Calculated properties

With hybrid DFT (HSE06), we obtain for orthorhombic B3BiO6 a computed least direct gap of 5.53 eV. With r2SCAN+rVV10, we obtain for triclinic O4SSn (space group P-1) a volume of 14.0 Å³/atom. As measured, O4SSn (Pnma) has a volume of 13.87 Å³/atom (diffraction). With hybrid DFT (HSE06), we obtain for monoclinic BHN (space group P2_1/c) a computed least direct gap of 5.31 eV. With DFT (r2SCAN), we obtain for CsGaP (space group P42/mcm) an energy of formation of -0.38 eV/atom. Calculations on HgSiF6 (space group Fm-3m) with DFT (r2SCAN) yield a computed band gap of 4.00 eV. With Boltzmann equation in r2SCAN, we obtain for orthorhombic PtSeSn (space group Pca2_1) (temperature: 300) a mean lattice thermal conductivity in r2SCAN at 300 K of 9.9 W/(m K), a lattice thermal conductivity in its worst direction at 300 K by the Boltzmann equation in r2SCAN of 8.64 W/(m K), a ratio of the best direction's lattice thermal conductivity to the worst's at 300 K by the Boltzmann equation in r2SCAN of 1.27, a mean width of the phonons, as a share of their frequency, at 300 K by the Boltzmann equation in r2SCAN of 0.43 % and a share of the lattice thermal conductivity that is tunnelling between modes at 300 K by the Boltzmann equation in r2SCAN of 0.77 %. Calculations on hexagonal BeO (space group P6_3mc) with an optimally tuned hybrid (PBE-based) yield a computed excess of the least direct gap over the band gap, by the optimally tuned hybrid of 0.00 eV, a tuned share of exact exchange at short range of 37.0 % and a spread of the Wannier function that it's tuned on of 0.82 Å². Calculations on a (210) slab of orthorhombic HoNiSc (space group Pnma) (no spin) with DFT (r2SCAN) yield a work function of 3.38 eV. With DFT (r2SCAN), we obtain for triclinic Mg8N16Sn7Ti (space group P1) a volume of 13.7 Å³/atom. Calculations on rhombohedral Al2C3TiV4 (space group R-3m) with DFT (r2SCAN) yield a phonon-limited resistivity at 300 K of 19.3 μΩ cm. With r2SCAN+U, we obtain for Ti2Nb4V4O11 (space group C2/m) a density of 6.07 g/cm³ and an energy above competing phases of 90 meV/atom. Calculations on monoclinic Se5Ti (space group P2_1/m) with r2SCAN+D4 yield a shear modulus of 13 GPa and a Young's modulus of 32 GPa. With DFT (r2SCAN), we obtain for a (117) slab of orthorhombic Nb2Ni (space group Fmmm) (no spin) a surface energy of 2.62 J/m2. With DFT (r2SCAN), we obtain for the (11-22) surface of ScAlTeO6 (space group P312) a surface energy of 1.45 J/m2. With r2SCAN+rVV10, we obtain for K3SbTe3 (space group P213) a volume of 39.1 Å³/atom. In experiments on it, the volume is 40.09 Å³/atom (diffraction). With DFT (r2SCAN), we obtain for tetragonal GaLa2Li2Pr4 (space group I4/mmm) an energy of formation of -0.12 eV/atom. Calculations on cubic N4WZn3 (space group P-43m) (temperature: 300) with hybrid DFT (HSE06) yield a lattice thermal conductivity along c at 300 K by the Boltzmann equation in HSE06 of 39.81 W/(m K). Calculations on Sr3Nb4O9 (space group C2/m) with DFT (PBEsol) yield a density of 5.56 g/cm³, an energy above competing phases of 50 meV/atom and a states at Fermi level of 0.05 per eV per atom. With DFT (r2SCAN), we obtain for cubic Nb3O12Sr4Ti (space group Im-3m) a bulk modulus of 188 GPa. With r2SCAN+rVV10, we obtain for trigonal NiS6Ta2 (space group P-3m1) a shear modulus of 30 GPa and a Young's modulus of 76 GPa. With DFT (PBEsol), we obtain for GaCr12N6 (space group R-3) an energy of formation of -0.45 eV/atom. Calculations on monoclinic InRbSb4 (space group C2) with r2SCAN+rVV10 yield a net moment of 0.00 μB/atom. With DFT (PBEsol), we obtain for rhombohedral AuCoO2 (space group R-3m) a shear modulus of 69 GPa and a Young's modulus of 187 GPa. Calculations on hexagonal MoO2 (space group P6_3/mmc) with hybrid DFT (HSE06) yield a computed least direct gap of 2.25 eV and a computed band gap with spin-orbit coupling of 1.18 eV.